crystal  space group  case  expt.  theory  remark  result
LiSbO2  #51  +3% biaxial strain in the (001) plane  -  GGA-PBE  -  calculated band-gap energy 1.43 eV
PtSSe  #187  -  -  HSE03  -  calculated band-gap energy 0.00 eV
Mg3HgO4  #10  -  -  SevenNet-0 (machine-learned potential)  -  arithmetic mean of the Voigt and Reuss shear moduli 45.83 GPa; Hill-averaged Young's modulus 124.5 GPa; Poisson's ratio νH in the Hill approximation 0.358; polycrystalline longitudinal elastic wave velocity vl 5.741 km/s; polycrystalline shear wave velocity 2.699 km/s; Debye temperature from elastic constants 405.0 K
RbNaBi2F8  P2/m  -  -  GGA-PBEsol  doubtful  me* 1.41 m_e
SrAl2HfO6  Imm2  +3% biaxial strain in the (100) plane  -  HSE06@PBE  -  calculated band-gap energy 6.01 eV
rutile-type ruthenium dioxide  -  +2% biaxial strain in the (001) plane  -  r²SCAN  -  DOS within ~0.2 eV of EF 0.557 states/eV per atom
In2Al3P4As  R3m  -  -  r²SCAN  -  softest optical mode frequency at q = 0 (negative if unstable) 45.45 cm-1; average high-frequency dielectric constant 8.304; long-wavelength index of refraction (isotropic average) 2.882; birefringence Δn (ne − no) 0.036
tetragonal CsO2  I4/mmm  -2% biaxial strain in the (001) plane  -  LDA  -  softest optical mode frequency at q = 0 (negative if unstable) 174.8 cm-1
tantalum pentoxide (Ta2O5)  #8  -  Ta2O5 (phase not stated): band gap = 3.9 eV  LDA  -  calculated band-gap energy 3.06 eV
KSrCO3F  #187  +1% biaxial strain in the (0001) plane  unstrained KSrCO3F (P-6m2): optical gap = 6.36 eV (single crystal, UV transmission cut-off wavelength)  WC  -  calculated lowest direct bandgap 4.169 eV
InGaSb2  #156  -  -  MACE-MPA-0 (machine-learned potential)  -  formation energy from the elements -0.13 eV/atom
Li2MnF4  #65  +1% biaxial strain in the (001) plane  -  GGA-PBEsol  -  cell volume per atom 11.3 A^3/atom
CdSnS2  #99  -  -  r2SCAN+rVV10  -  unit-cell parameter a 4.998 Å; c lattice constant 3.915 Å; crystal density 5.013 g/cm3; mean distance to the closest neighbouring atom 2.621 Å
Hg4Se3Te  #156  -  -  Stillinger-Weber (force field)  -  B0 48 GPa
SnGe2SiO8  #44  +3% biaxial strain in the (100) plane, other dimensions held  -  MACE-MPA-0 (machine-learned potential)  -  strain energy 29.19 meV atom⁻¹; mean in-plane stress σ∥ (positive = tensile) 14.47 GPa
SrCaSTe  #160  +1% uniaxial strain along [0001]  -  HSE06@PBE  -  calculated band-gap energy 2.40 eV
BaFe2PAs  #107  +1.2% uniaxial strain along [110]  -  r²SCAN  -  DOS within ~0.2 eV of EF 0.548 states/eV per atom; strain energy 1.265 meV atom⁻¹; uniaxial stress σ (positive in tension) 1.925 GPa
GeHf2C2Sn  #156  -  -  PET-MAD-S 1.6 (machine-learned potential)  -  C44 38.38 GPa
zinc blende SiGe  -  at 6 GPa  Si0.5Ge0.5 (diamond-type random alloy, Fd-3m): highest zone-centre phonon = 490 cm⁻¹ (film, 300 K, Raman scattering)  Tersoff (force field)  without LO-TO splitting  highest Γ-point phonon frequency 483 cm-1
TaWC2  #123  -1.2% biaxial strain in the (001) plane  -  GGA-PBEsol  -  softest optical mode frequency at q = 0 (negative if unstable) 111.6 cm-1
TlBi2  #191  -  -  GGA-PBE  -  cell volume per atom 32.6 A^3/atom
Ru2Co3Au3  #99  -  -  GGA-PBEsol  -  DOS within ~0.2 eV of EF 1.187 states/eV per atom; spin polarization near the Fermi level -30.02 %; largest atomic spin magnetic moment 1.745 μ_B
La2O3  P6/mmm  started as P321  La2O3 (P-3m1): highest zone-centre phonon = 408 cm⁻¹ (single crystal, Raman spectroscopy)  GGA-PBE  without LO-TO splitting  highest Γ-point phonon frequency 554 cm-1
CuAu-ordered Ga2AsSb  P-4m2  -  -  PET-OMat-S (machine-learned potential)  -  cell volume per atom 26.9 A^3/atom
CrNbN2  #156  -  -  MACE-MPA-0 (machine-learned potential)  without LO-TO splitting  highest Γ-point phonon frequency 535 cm-1
TiReTe4  #187  at 0.5 GPa  -  r2SCAN+rVV10  -  DOS within ~0.2 eV of EF 0.492 states/eV per atom; spin polarization near the Fermi level 38.86 %; largest atomic spin magnetic moment 0.827 μ_B
cubic perovskite SrNbO3  #221  -  -  GGA-PBE  -  DOS within ~0.2 eV of EF 0.232 states/eV per atom
yttrium orthoferrite (YFeO3)  #167  -  -  MACE-MPA-0 (machine-learned potential)  without LO-TO splitting  highest Γ-point phonon frequency 582 cm-1
HfZrTi2O8  #8  -  -  SCAN  -  calculated lowest direct bandgap 3.830 eV
CaMgCl4  P2/m  -  -  LDA  doubtful: it includes the strain energy of another functional's geometry  energy difference ΔE with respect to the P-3m1 ordered configuration -12.35 meV atom⁻¹
anatase-type tin dioxide  -  on the lattice of ZrO2  unstrained SnO2 (rutile, P42/mnm): highest zone-centre phonon = 776 cm⁻¹ (single crystal, B2g, Raman)  LDA  doubtful; without LO-TO splitting  highest Γ-point phonon frequency 725 cm-1
Ir2Al9  #14  -2.4% uniaxial strain along [001]  -  PET-OMat-S (machine-learned potential)  -  strain energy 5.258 meV atom⁻¹; uniaxial stress σ (positive in tension) -4.323 GPa